Computed values

r2SCAN predicts that orthorhombic B<sub>2</sub>NbRe (Amm2, No. 38) has a density of electronic states g(E) within roughly 0.2 eV on either side of the Fermi level of 0.407 states/eV per atom and a mean Fermi velocity ⟨v<sub>F</sub>⟩ of 6.098 10⁵ m/s.
HSE06 predicts that Hf2WGa3 (R-3m) (on the lattice of Hf2WAl3) has a density of electronic states g(E) within roughly 0.2 eV on either side of the Fermi level of 0.412 states/eV per atom.
r2SCAN predicts that monoclinic CaMgSe<sub>2</sub> (C2/m, No. 12) has a mean atomic volume of 28 Å3/atom.
r2SCAN gives YAlTe3 (P21/m) a computed bandgap of 1.3 eV.
MACE-MPA-0 (machine-learned potential) predicts that tetragonal Cu<sub>2</sub>FePd (P4mm, No. 99) has a mean atomic volume of 13 Å3/atom.
rVV10 predicts that orthorhombic AsInS<sub>3</sub> (Cmc2<sub>1</sub>, No. 36) has a softest optical mode frequency at q = 0 (negative if unstable) of 25.86 1/cm.
LAK gives orthorhombic AsNb<sub>4</sub>P<sub>3</sub> (Pmm2, No. 25) (biaxially strained by -4.5% in the (001) plane, cell otherwise fixed) a density of electronic states g(E) within roughly 0.2 eV on either side of the Fermi level of 0.132 states/eV per atom.
WC gives cubic GaPdRuZn (F-43m, No. 216) a density of electronic states g(E) within roughly 0.2 eV on either side of the Fermi level of 0.348 states/eV per atom and a mean Fermi velocity ⟨v<sub>F</sub>⟩ of 6.206 10⁵ m/s.
LDA gives tetragonal Si<sub>7</sub>Sn<sub>3</sub> (I-4m2, No. 119) (-1% isotropic strain within the (001) plane) a density of electronic states g(E) within roughly 0.2 eV on either side of the Fermi level of 0.157 states/eV per atom, an E<sub>strained</sub> − E<sub>unstrained</sub> of 1.913 meV per atom and an average in-plane stress (tensile positive) of -1.197 GPa.
r²SCAN+SOC predicts that Heusler ScPd2Sn (Fm-3m) (+3% uniaxial strain along [001], other dimensions held) has a computed bandgap of 0.0 eV. In experiments on unstrained ScPd2Sn (Fm-3m), the band gap is 0 eV (a metal, no gap).
r2SCAN gives cubic MgRu<sub>4</sub>Zr (F-43m, No. 216) (+2% isotropic strain within the (001) plane) a mean atomic volume of 16 Å3/atom.
PET-OMat-S (machine-learned potential) gives tetragonal Pb<sub>4</sub>SSe<sub>2</sub>Te (P4/mmm, No. 123) (remark: without LO-TO splitting) a highest phonon wavenumber at q = 0 (without LO–TO splitting) of 174 1/cm.
r2SCAN predicts that monoclinic As<sub>4</sub>Ga<sub>3</sub>In<sub>2</sub>Sb (Cm, No. 8) has a formation energy of -0.4 eV/atom.
LDA (VWN) predicts that monoclinic AlCuTe<sub>2</sub> (Pm, No. 6) (P = 0.5 GPa) has a computed bandgap of 0.4 eV. In the lab, AlCuTe2 (I-42d) at ambient pressure shows a band gap of 2.06 eV.
PBEsol gives tetragonal Au<sub>2</sub>Ba<sub>5</sub>O<sub>8</sub> (I4/mmm, No. 139) a formation energy of -2.0 eV/atom.
HSE06 gives orthorhombic BaCo<sub>2</sub>N<sub>2</sub>Pd<sub>2</sub>Sr<sub>3</sub> (Fmmm, No. 69) (-0.5% isotropic strain within the (010) plane) a density of electronic states g(E) within roughly 0.2 eV on either side of the Fermi level of 0.320 states/eV per atom, an E<sub>strained</sub> − E<sub>unstrained</sub> of 0.662 meV per atom and an average in-plane stress (tensile positive) of -1.021 GPa.
HSE06 gives orthorhombic Ga<sub>2</sub>IrSc (Cmcm, No. 63) (P = 3 GPa) a softest optical mode frequency at q = 0 (negative if unstable) of 72.22 1/cm.
r2SCAN predicts that rhombohedral HfO<sub>3</sub>Zn (R3c, No. 161) (under uniaxial strain of -0.75% in the [1-100] direction) has a cell length a of 5.256 Å, a unit-cell edge length c of 14.36 Å, a volumetric mass density of 8.421 g cm⁻³, an average nearest-neighbour interatomic distance of 1.999 Å, a shortest center-to-vertex distance in the Zn coordination polyhedron of 1.985 Å and a d<sub>max</sub> from Zn to its first coordination shell of 1.993 Å.
PET-OMat-S (machine-learned potential) gives trigonal C<sub>4</sub>MoSi<sub>2</sub>W (P3m1, No. 156) (remark: without LO-TO splitting) a highest phonon wavenumber at q = 0 (without LO–TO splitting) of 787 1/cm.
SevenNet-l3i5 (machine-learned potential) gives trigonal Al<sub>2</sub>C<sub>2</sub>HfSc<sub>3</sub> (P3m1, No. 156) a G<sub>VRH</sub> of 54.87 GPa, a Hill-averaged Young's modulus of 137.2 GPa, a C<sub>11</sub> of 157.1 GPa, a C<sub>12</sub> of 47.99 GPa, a C<sub>13</sub> of 63.95 GPa and a C<sub>33</sub> of 159.3 GPa.
r²SCAN+SOC gives CaHfPt2Al (I-4m2) a density of electronic states g(E) within roughly 0.2 eV on either side of the Fermi level of 0.606 states/eV per atom.
LDA gives Ga5AlP2As4 (R3) (+2.4% uniaxial strain along [1-100]) a mean atomic volume of 22 Å3/atom.
HSE06 gives Fr2NaAlF6 (Fm-3m) a mean atomic volume of 17 Å3/atom.
PBEsol+SOC predicts that tetragonal GaY<sub>2</sub>Zn (P4/mmm, No. 123) has a computed bandgap of 0.0 eV.
LDA gives α-PbO2-type O<sub>2</sub>Sn (Pbcn, No. 60) (+1.6% isotropic strain within the (001) plane) an E<sub>strained</sub> − E<sub>unstrained</sub> of 5.817 meV per atom and an average in-plane stress (tensile positive) of 4.946 GPa.
r2SCAN predicts that Na2ScInBr6 (R3) has a cell length a of 7.360 Å, a unit-cell edge length c of 20.28 Å, a volumetric mass density of 3.588 g cm⁻³ and an average nearest-neighbour interatomic distance of 2.768 Å.
r2SCAN gives Lu2YBiO6 (R3) (remark: without LO-TO splitting) a highest phonon wavenumber at q = 0 (without LO–TO splitting) of 614 1/cm.
HSE06 gives monoclinic Cu<sub>2</sub>HgSSnTe<sub>3</sub> (Cm, No. 8) (P = 4.5 GPa) (remark: doubtful) a computed bandgap of 0.6 eV.
r2SCAN gives B2 CoFe (-2.4% isotropic strain within the (110) plane) a softest optical mode frequency at q = 0 (negative if unstable) of 276.9 1/cm.
r2SCAN gives trigonal K<sub>4</sub>O<sub>6</sub>SSe (P3m1, No. 156) (biaxially strained by -3% in the (0001) plane, cell otherwise fixed) an E<sub>strained</sub> − E<sub>unstrained</sub> of 9.427 meV per atom and an average in-plane stress (tensile positive) of -2.953 GPa.
r²SCAN+SOC predicts that monoclinic Cd<sub>2</sub>Rb<sub>2</sub>SnTe<sub>4</sub> (C2/m, No. 12) has a mean atomic volume of 37 Å3/atom.
HSE06 predicts that LiNbO3-type MgTiO3 (R3c) (+2% biaxial strain in the (10-10) plane, other dimensions held) has a computed bandgap of 5.1 eV. Measurements on unstrained MgTiO3 (R-3) find a band gap of 3.7 eV (298 K).